{"compound": "zinc-blende SnC", "space_group": "F-43m", "system": "(110) surface, 7.1 Å film, hydrogen-capped", "method": "PET-MAD-S 1.6 (machine-learned potential)", "surface energy referenced to the bulk and molecular H2 [J/m^2]": -0.086}
{"compound": "(1 1 0) Pb2SSe surface", "space_group": "P4mm, tetragonal", "system": "thickness t = 12.3 Å", "method": "HSE06@PBE", "calculated bandgap [eV]": 1.67, "expt.": "bulk PbS0.5Se0.5 (alloy, Fm-3m): band gap = 0.33 eV (300 K)"}
{"compound": "Ga2B4N3P3", "space_group": "Cm, monoclinic", "method": "DFT-PBEsol", "ρ_calc [g/cm^3]": 3.294, "average nearest-neighbor distance [Å]": 1.649, "unit-cell parameter a [Å]": 14.51, "b-axis length [Å]": 2.895, "lattice parameter c [Å]": 9.121, "cell angle beta (conventional cell) [deg]": 123.3}
{"compound": "BiSb5Te6", "space_group": "P3m1", "method": "HSE06@PBE", "remark": "doubtful: the step to a band edge, which was taken from another method's bands, may not hold here", "calculated electronic gap between occupied and empty levels [eV]": 0.064}
{"compound": "aluminum selenide", "space_group": "R3, rhombohedral", "system": "neutral Se_i center, 30-atom supercell, Al-rich conditions", "method": "DFT (LDA)", "remark": "doubtful: it includes the strain energy of another functional's geometry", "ΔE_f [eV]": 1.91}
{"compound": "BiSb3Se3Te3", "space_group": "Cm, monoclinic", "system": "2D form, thickness 1 layer", "method": "HSE06@PBE", "remark": "doubtful", "ionization potential [eV]": 5.68}
{"compound": "InAlN2", "space_group": "P3m1, trigonal", "system": "neutral H_i center, supercell of 36 atoms", "method": "DFT-PBEsol", "remark": "doubtful", "cell spin magnetic moment [Bohr magnetons]": 0.125, "max. atomic spin moment m_s [Bohr magnetons]": 0.005}
{"compound": "(10-11) silver surface", "space_group": "R-3m, rhombohedral", "system": "thickness t = 7.4 Å", "method": "DFT-r2SCAN", "density of states within about 0.2 eV of the Fermi energy [states/eV per atom]": 0.271}
{"compound": "Fe3Ni", "space_group": "Cmmm", "system": "(010) surface, 3.9 Å film", "method": "DFT-PBEsol", "remark": "doubtful", "density of states within about 0.2 eV of the Fermi energy [states/eV per atom]": 1.179, "spin polarisation in the vicinity of the Fermi level [%]": -65.44}
{"compound": "InSc2N3", "space_group": "P3m1, trigonal", "method": "PET-MAD-S 1.6 (machine-learned potential)", "volume per atom [Å3/atom]": 14.9}
{"compound": "AlIn2GaAs3P", "space_group": "Cm", "method": "PBEsol+D3(BJ)", "formation energy [eV per atom]": -0.22}
{"compound": "La2Y2N3F3", "space_group": "Pm", "system": "Sr substituting for La (next to 4 F and 3 N), 12.5% Sr", "method": "DFT-HSE06", "remark": "doubtful", "cell spin magnetic moment [Bohr magnetons]": 0.500, "max. atomic spin moment m_s [Bohr magnetons]": 0.082}
{"compound": "MgCdSnSiO6", "space_group": "R3, rhombohedral", "system": "Au_Mg center, 1 of 4 replaced", "method": "DFT (LDA)", "cell spin magnetic moment [Bohr magnetons]": 0.999, "max. atomic spin moment m_s [Bohr magnetons]": 0.490}
{"compound": "LaSi2NbO8", "space_group": "I-4m2, tetragonal", "system": "neutral Nb_Si center (site 1 of 2), supercell of 36 atoms", "method": "DFT-PBE", "mean outward NN displacement Δr around the defect [Å]": 0.168, "maximum atomic displacement in the host lattice [Å]": 0.170}
{"compound": "(10-10) CsTaTe3 surface", "space_group": "P6_3/mmc, hexagonal", "system": "thickness t = 6.9 Å", "method": "WC", "vacuum work function [eV]": 3.66}
{"compound": "(0 1 0) MgCd2Te3 surface", "space_group": "Imm2, orthorhombic", "system": "thickness t = 6.9 Å", "method": "HSE06@PBE", "ionization potential [eV]": 5.98}
{"compound": "Ba2RuSnO6", "space_group": "Fm-3m, cubic", "method": "SevenNet-0 (machine-learned potential)", "θ_D from the mean sound velocity [K]": 416.5}
{"compound": "(1 1 0) RhCo4 surface", "space_group": "I4/m, tetragonal", "system": "thickness t = 7.9 Å", "method": "RPBE", "magnetic moment [μ_B/atom]": 1.58}
{"compound": "(0 0 1) body-centered tetragonal indium surface", "system": "thickness t = 18.0 Å", "method": "DFT-PBEsol", "surface formation energy [J/m^2]": 0.50, "expt.": "In (I4/mmm): mean surface energy = 0.6 J/m²"}
{"compound": "(0 1 0) Al2Cu surface", "space_group": "Cmcm, orthorhombic", "system": "thickness t = 11.7 Å", "method": "PBE+D3", "remark": "doubtful", "density of states within about 0.2 eV of the Fermi energy [states/eV per atom]": 0.382}
{"compound": "In2Ga3As5", "space_group": "R3m", "system": "neutral In interstitial, 30-atom cell", "method": "DFT-PBE", "maximum atomic displacement in the host lattice [Å]": 2.494}
{"compound": "bismuth oxyselenide", "space_group": "I4/mmm, tetragonal", "method": "DFT-HSE06", "calculated bandgap [eV]": 1.04}
{"compound": "In5GaSe6", "space_group": "Cm, monoclinic", "system": "2D form, thickness 1 layer", "method": "PBE+D3(BJ)", "remark": "doubtful", "ionization potential [eV]": 6.00}
{"compound": "(0 1 0) MgSn2O3 surface", "space_group": "P2_1/m, monoclinic", "system": "thickness t = 6.0 Å", "method": "DFT-PBE", "calculated bandgap [eV]": 1.40}
{"compound": "Pd", "space_group": "Fm-3m", "system": "(111) surface, 13.7 Å film", "method": "EAM (force field)", "surface formation energy [J/m^2]": 1.22, "expt.": "Pd (fcc, Fm-3m): mean surface energy = 2.1 J/m²"}
{"compound": "rhombohedral BiFeO3", "space_group": "R3c", "method": "DFT-PBE", "max. atomic spin moment m_s [Bohr magnetons]": 3.701, "expt.": "ordered moment = 3.7 μB (perovskite, for Fe, neutron diffraction)"}
{"compound": "cobalt(II) iodide", "space_group": "P-3m1, trigonal", "method": "DFT (LDA)", "remark": "doubtful: it includes the strain energy of another functional's geometry", "formation energy [eV per atom]": -0.35, "expt.": "formation enthalpy = -88.7 kJ/mol (298 K)"}
{"compound": "W2GeSi3", "space_group": "Amm2, orthorhombic", "method": "DFT-PBEsol", "formation energy [eV per atom]": -0.32}
{"compound": "rammelsbergite (NiAs2)", "space_group": "Pnnm", "method": "DFT-PBEsol", "density of states within about 0.2 eV of the Fermi energy [states/eV per atom]": 0.407}
{"compound": "CdZnSSe", "space_group": "Pmm2, orthorhombic", "system": "Cl_S center, 1 of 8 replaced", "method": "PET-OMat-S+D3(BJ) (machine-learned potential)", "ΔE_sub [eV]": 0.19}
{"compound": "HgZnSeSO8", "space_group": "Pm, monoclinic", "system": "N_O center (site 2 of 6), 1 of 16 replaced", "method": "DFT-PBEsol", "calculated largest energy gap near the Fermi level [eV]": 0.622, "calculated electronic gap between occupied and empty levels [eV]": 0.271}
{"compound": "BaTi2As2O", "space_group": "P4/mmm, tetragonal", "system": "P_O center, 1 of 4 replaced", "method": "DFT-PBE", "density of states within about 0.4 eV of the Fermi energy [states/eV per atom]": 0.702}